Computed values

r2SCAN predicts that HfSiAs (P4/nmm, No. 129) has a calculated density of 8.84 g/cm3, a decomposition energy (negative if stable) of 23 meV/atom, a cohesive energy of the solid of 5.41 eV/atom and a DOS at E_F of 0.30 per eV per atom.
r2SCAN gives strontium dialuminate (SrAl₄O₇) (C2/c, No. 15) an average volume per atom of 13 A^3/atom. In the lab, SrAl4O7 (C2/c) shows a volume of 13.03 Å³/atom (diffraction).
r2SCAN gives the (100) face of Sr₅In₄ (C2/m, No. 12) a NH₃ adsorption energy ΔE_ads in the molecular state from r2SCAN of -0.73 eV.
r2SCAN+rVV10 predicts that the (100) face of In₉AlSb₂As₈ (P-4, No. 81) has an E_surf of 0.8 J m-2.
r2SCAN+rVV10 predicts that LiCuAl₂Se₄ (Pc, No. 7) has an average volume per atom of 22 A^3/atom.
HSE06 predicts that Li₁₀Sr₅Ge₄SiO₂₀ (P1, No. 1) has a computed electronic band gap of 6.0 eV.
r2SCAN predicts that RaBaWO5 (C2/m) has a computed electronic band gap of 3.4 eV.
r2SCAN predicts that the (100) face of TlAlO₂ (Pna2₁, No. 33) has an E_surf of 1.0 J m-2.
r2SCAN gives LuSc₂SbO₇ (Cmcm, No. 63) a calculated density of 6.41 g/cm3, a decomposition energy (negative if stable) of 3 meV/atom and a cohesive energy of the solid of 6.33 eV/atom.
r2SCAN+rVV10 gives Bi4MgS7 (P-3m1) a K_0 of 38 GPa.
r2SCAN gives the (210) face of ordered spinel Li₂MgMn₃O₈ an E_surf of 1.6 J m-2.
r2SCAN+rVV10 predicts that Pr₇O₈Te₂ (I4mm, No. 107) has an average volume per atom of 22 A^3/atom.
RPBE predicts that Ta₃In₂C₂ (P-3m1, No. 164) (compare: mixture) has a V_RPBE of 16.11 A^3/atom and an energy of formation E_f at the RPBE level of -0.350 eV/atom.
r2SCAN predicts that the (010) face of CuTi₅TaO₁₃ (Cm, No. 8) has an E_surf of 0.8 J m-2.
r2SCANh gives In₁₂Ga₁₁Ge₂P₂₃ (Amm2, No. 38) (spin-unpolarized) a computed electronic band gap of 1.2 eV.
r2SCAN predicts that VWAs₄ (C2/m, No. 12) (remark: the magnetic order is undecided) has a net spin moment of 0.1 μB/atom.
r2SCAN predicts that NiCu3Ga (Cm) has a calculated density of 9.06 g/cm3, a decomposition energy (negative if stable) of 52 meV/atom, a cohesive energy of the solid of 3.94 eV/atom and a DOS at E_F of 0.40 per eV per atom.
r2SCAN+rVV10 predicts that the (10-1) face of RbSiF₅ (C2, No. 5) has an E_surf of 0.1 J m-2.
r2SCAN+D4 gives Ho₃N₂ (P-3m1, No. 164) a G of 60 GPa and a modulus of elasticity of 154 GPa.
r2SCAN gives K₂NiSb₂ (Cmcm, No. 63) a K_0 of 20 GPa.
PBEsol gives the (10-10) face of Zr₃₀In₅CBi₁₈ (P-31m, No. 162) a work function Φ of 4.1 eV.
HSE06 predicts that AuVO₃ (Imma, No. 74) has a computed smallest direct gap of 1.57 eV.
r2SCAN predicts that CaFe2Al3 (P6/mmm) has a net spin moment of 0.0 μB/atom.
r2SCAN gives rhombohedral perovskite LaNiO₃ a net spin moment of 0.2 μB/atom.
r2SCAN+rVV10 gives In₃AlAs₄ (P-43m, No. 215) a net spin moment of 0.0 μB/atom.
r2SCAN+rVV10 predicts that AgAl₅S₈ (R-3m, No. 166) has an average volume per atom of 18 A^3/atom.
r2SCAN gives the (110) face of sodalite-type C4A3 an E_surf of 1.3 J m-2.
r2SCAN gives ScW3B4 (Amm2) a K_0 of 296 GPa.
r2SCAN gives LaB3O6 (C2/c) a calculated density of 4.21 g/cm3, a decomposition energy (negative if stable) of 5 meV/atom and a cohesive energy of the solid of 6.90 eV/atom. In the lab, LaB3O6 (C2/c) shows a density of 4.219 g/cm³ (single crystal, calculated from X-ray cell).
the study of doping limits (r2SCAN+rVV10, against HSE06's band edges) gives CaSnSe₂ (I4₁/amd, No. 141) an E_pin(p-type) − E_VBM of -1.12 eV and an n-type dopability limit below the conduction-band minimum (CBM) of 0.46 eV.
r2SCAN predicts that the (010) face of Ag₂ZnSiS₄ (Pc, No. 7) has an E_surf of 0.3 J m-2.
an estimate of Ce³⁺'s light (PBEsol ΔSCF and a learned potential's force constants, scaled to measurement) gives NaLa2Al3Hf2O12 (I41/acd) a predicted energy of the 5d–4f luminescence of Ce³⁺ of 2.72 eV.